Simulation summary

At the hybrid DFT (HSE06) level, orthorhombic Br2 F2 K1 Rb1 (Cmcm) shows a computed Eg of 3.35 eV.
According to HISS, SC16 GaAs (Pa-3) (+1.5% biaxial strain in the (111) plane) has a computed Eg of 0.20 eV. In experiments on unstrained GaAs (phase not stated), the band gap is 1.42 eV (crystalline material).
According to DFT (PBEsol), orthorhombic Pt-Ni-Al compound PtNi3Al4 (Cmmm) has a minimum optical phonon frequency ω_min at the Γ point (imaginary modes negative) of 95.65 cm⁻¹, a λe-ph of 0.370 and a conduction-electron mean free path at 300 K of 12.94 nm.
At the r²SCAN+SOC level, ZrPt8 (I4/mmm) shows an atomic volume of 15.7 Å³ per atom.
At the LDA (VWN) level, YRuPdSi2 (I-4m2) shows a computed Eg of 0.00 eV.
At the PET-MAD-S 1.6 (machine-learned potential) level, tetragonal Cl6 Ge1 K2 (I4/m) (+1.5% [100]/[001] shear strain) shows a ΔE vs. the undeformed cell of 0.154 meV/atom and a shearing stress of 0.170 GPa.
At the WC level, trigonal Cl1 F2 Li3 (P-3m1) shows a G_VRH of 21.88 GPa, a Hill Young's modulus EH of 56.93 GPa, a second-order elastic constant C11 of 91.63 GPa, a second-order elastic constant C12 of 39.07 GPa and a second-order elastic constant C13 of 20.03 GPa.
At the DFT (r2SCAN) level, zincblende MgSe (F-43m) shows a lattice thermal conductivity (κxx + κyy + κzz)/3 at 300 K of 27.61 W/(m K) and an average lattice thermal conductivity of the isotopically pure crystal at 300 K of 30.59 W/(m K).
According to hybrid DFT (HSE06), Cs2SrMnI5Br (I4mm) has a mass per unit volume of 4.177 g/cm3, an average nearest-neighbor distance ⟨dNN⟩ of 3.135 angstrom, an a of 8.712 angstrom, a unit-cell parameter c of 11.76 angstrom, a mean Br–neighbor distance (2 nearest neighbors) of 2.831 angstrom and a mean I–neighbor distance (2 nearest neighbors) of 3.076 angstrom.
At the DFT (PBEsol) level, hexagonal tantalum niobium carbide TaNb2C3 (P-6m2) shows a DOS within ~0.4 eV of EF of 0.741 states/eV per atom, a G_VRH of 117.6 GPa, a Hill Young's modulus EH of 311.4 GPa, a second-order elastic constant C11 of 493.0 GPa, a second-order elastic constant C12 of 182.9 GPa and a second-order elastic constant C13 of 147.5 GPa.
According to MACE-MPA-0 (machine-learned potential), Pb3Si5 (R3m) has an atomic volume of 27.8 Å³ per atom.
According to DFT (r2SCAN), SiO2 (I-42d) has a static dielectric constant ε0 of 3.8. In experiments on SiO2 (amorphous, vitreous silica), the static permittivity is 4.
According to DFT (PBEsol), hexagonal tungsten molybdenum carbide W4MoC5 (P-6m2) has an E_form of -0.24 eV atom⁻¹.
At the DFT (r2SCAN) level, Sr2CuZn (R3m) (+1.2% uniaxial strain along [11-20]) shows a unit-cell parameter c of 23.92 angstrom, a mass per unit volume of 3.838 g/cm3, an average nearest-neighbor distance ⟨dNN⟩ of 2.869 angstrom, a smallest first-neighbour distance of zinc of 2.506 angstrom, a longest Zn–X distance (X = first-shell neighbor) of 2.528 angstrom and a mean strain normal to the load axis of -0.453 %.
According to DFT (PBEsol), InGa3As4 (R3m) has an E_form of -0.26 eV atom⁻¹.
According to SevenNet-l3i5 (machine-learned potential), trigonal strontium lanthanum silver silicide SrLaAg2Si2 (P-3m1) (in the SrLaAg2Ge2 lattice) (remark: without LO-TO splitting) has a top zone-centre optical mode of 205 cm⁻¹.
According to HSE12s, tetragonal Mg-Pd-Cu compound MgPd2Cu (P4/mmm) has a computed Eg of 0.00 eV.
At the PET-OMAD-S (machine-learned potential) level, monoclinic C1 Ge1 Si4 (Cm) shows an E_form of 0.16 eV atom⁻¹.
According to DFT (r2SCAN), trigonal Mg1 O6 S2 Zn7 (P3m1) has a hole effective mass mh* harmonically averaged over directions of 0.645 m_e, a maximum phonon frequency at Γ (simulation cell) of 533.5 cm⁻¹ and a formation energy referenced to the P3m1 phases of MgZn7O8 and MgZn7S8 of 46.30 meV/atom.
According to PET-MAD-S 1.6 (machine-learned potential), Ca2Ge2TeSe3 (Pm) has an atomic volume of 26.4 Å³ per atom.
According to DFT-LDA, the magnesium oxide MgO (uniaxially strained by +0.5% along [111]) has an atomic volume of 9.2 Å³ per atom. As measured, unstrained MgO (Fm-3m) has a volume of 9.34 Å³/atom (296 K, diffraction).
At the DFT (PBEsol) level, monoclinic Ag1 Ga1 O8 Se2 (C2/m) (-1% (001) biaxial strain) shows a minimum optical phonon frequency ω_min at the Γ point (imaginary modes negative) of 38.43 cm⁻¹.
According to r²SCAN+D3(BJ), triclinic H4 In1 S4 Tl3 (P1) has a maximum phonon frequency at Γ (simulation cell) of 4350 cm⁻¹.
At the PET-OMat-S (machine-learned potential) level, LiVPtZn (F-43m) shows a longitudinal wave speed cL in a polycrystal of 4.882 km s⁻¹, a transverse elastic wave velocity in the polycrystal of 2.442 km s⁻¹ and a Debye temperature ΘD from the average sound velocity of 341.9 K.